Experiment gives Na2ZrF6 (P21/c) a volume of 13.34 Å³/atom (diffraction). r2SCAN meta-GGA gives Na<sub>2</sub>ZrF<sub>6</sub> in Pmn2<sub>1</sub> a cell volume per atom of 12.9 Å³ per atom.
HSE06 hybrid DFT predicts that ZnB2O4 in I-4 has a calculated energy band gap of 6.99 eV.
PET-OMat, on slabs that it relaxed and DFT didn't predicts that NbGeSb in P4/nmm has a weighted surface energy of the Wulff shape (slabs relaxed by MLIP only) of 1.07 J/m², an area fraction of the dominant facet family in the Wulff shape (slabs relaxed by MLIP only) of 34 %, a flatness of the equilibrium crystal shape from slabs relaxed only with a machine-learned interatomic potential of 1.53, an equilibrium crystal shape (ECS) elongation from MLIP-only slab relaxations of 1 and a Wulff particle sphericity Ψ (slabs relaxed by MLFF only) of 0.91.
DFT (PBE) gives BaY3In4 in P4/mmm a crystallographic density D<sub>x</sub> of 6.11 g cm⁻³, a crystal binding energy relative to isolated atoms of 3.44 eV atom⁻¹ and a N(E<sub>F</sub>) of 0.65 per eV per atom.